DFT results

* MoPt in P4/nmm: DFT-r2SCAN resistivity from phonons at 300 K (in the basal plane) 10.33 μΩ cm, resistivity from phonons at 300 K (along c) 24.74 μΩ cm, electron-phonon coupling constant λ 0.490, electrons' mean free path at 300 K 8.115 nm
* AlLaMgMn2 in F222: r2SCAN+SOC density of states within about 0.4 eV of the Fermi level 0.794 states/eV per atom, largest spin moment on one atom 2.211 μB, largest orbital moment on one atom, in size 0.007 μB
* Pb2S4SnZn in Pmm2: PET-MAD-S 1.6 (machine-learned potential) volume 24 Å³ per atom
* Sc2Te3 in R-3: r2SCAN+D3(BJ) electron effective mass 0.90 electron masses
* B2BiFeO6 in R-3: PBEsol+U (remark: not the ground state) magnetic moment 0.5 μB per atom
* As3B3GaP in P3m1: DFT-PBEsol volume 15 Å³ per atom
* Ca2BiSb2 in Immm, +2.4% biaxial strain in the (100) plane: DFT-r2SCAN lowest optical phonon at the zone centre (negative if imaginary) 59.54 cm⁻¹
* double perovskite Ca3O6W, +2.4% biaxial strain in the (100) plane, other dimensions held: DFT-HSE06 calculated band gap 4.7 eV; vs measured: unstrained Ca3O6W (P21/c): band gap = 3.6 eV (powder, diffuse reflectance)
* NOP in I212121: MACE-MPA-0 (machine-learned potential) volume 13 Å³ per atom
* GeMnSr in P4/nmm, -2% uniaxial strain along [001]: PBEsol+SOC density of states within about 0.2 eV of the Fermi level 0.679 states/eV per atom, largest spin moment on one atom 2.295 μB, largest orbital moment on one atom, in size 0.026 μB; vs measured: unstrained GeMnSr (P4/nmm): ordered moment = 3.29 μB (powder, for Mn, neutron diffraction)
* K2CdThTe4 in P2/m: DFT-r2SCAN volume 37 Å³ per atom
* Ag2CdSiTe4 in I-42m, on the lattice of Ag2ZnSiTe4: DFT-HSE06 calculated band gap 1.3 eV